GeBiSbTe4 (space group No. 160) was studied in rev-vdW-DF2, where its theoretical band gap equals 0.34 eV. In the lab, GeBiSbTe4 (trigonal, R-3m) shows a band gap of 0.2 eV. Within HSE06@PBE, a sheet of SnGePI (space group Pmn21) (1 layer) is found to have a theoretical band gap of 1.52 eV. monoclinic GaAlO3 (001) (11.1 Å film) was studied in HSE06@PBE, where its theoretical band gap equals 3.68 eV. In the lab, GaAlO3 (alloy, R-3c) shows a band gap of 6.45 eV (film, XPS energy-loss onset). Ga3PSb2 (100) (space group No. 44) (8.3 Å film) was studied in DFT-PBEsol, where its theoretical band gap equals 0.74 eV. Within LAK, the (11-20) surface of CdHgTe2 (space group P3m1) (4.6 Å film) is found to have a theoretical band gap of 2.11 eV. Within DFT-PBEsol, MgCo2 (10-10) (space group No. 194) (8.2 Å film) is found to have a theoretical band gap of 0.00 eV. Within PW91, α-GeTe (11-20) (8.4 Å film) is found to have a theoretical band gap of 0.70 eV. As measured, bulk GeTe (R3m) has an optical gap of 0.8 eV (crystalline, approximate absorption edge, probably Burstein-shifted above the true gap). LiLaIn6 (space group No. 123) was studied in DFT-PBEsol, where its theoretical band gap equals 0.00 eV. Within PBE+D3(BJ), InB3P2Sb2 (11-20) (space group No. 160) (7.4 Å film) is found to have a theoretical band gap of 0.63 eV. Within DFT-r2SCAN, Na4Br3F (space group No. 221) is found to have a theoretical band gap of 5.12 eV. Within PBE+D3(BJ), W3MoTe8 (space group Pm) is found to have a theoretical band gap of 0.00 eV. Cs2ClBr (10-10) (space group No. 166) (8.9 Å film) was studied in DFT-PBE, where its theoretical band gap equals 3.11 eV. K2BiSbO6 (space group R3) was studied in HSE06@PBE, where its theoretical band gap equals 2.84 eV. LaMnAs (space group No. 129) was studied in DFT-PBE, where its theoretical band gap equals 0.00 eV. Within DFT-PBEsol, Hf2CN (10-10) (space group No. 166) (3.7 Å film) is found to have a theoretical band gap of 0.00 eV. Within DFT-PBEsol, BeZn2S3 (space group No. 156) is found to have a theoretical band gap of 2.75 eV.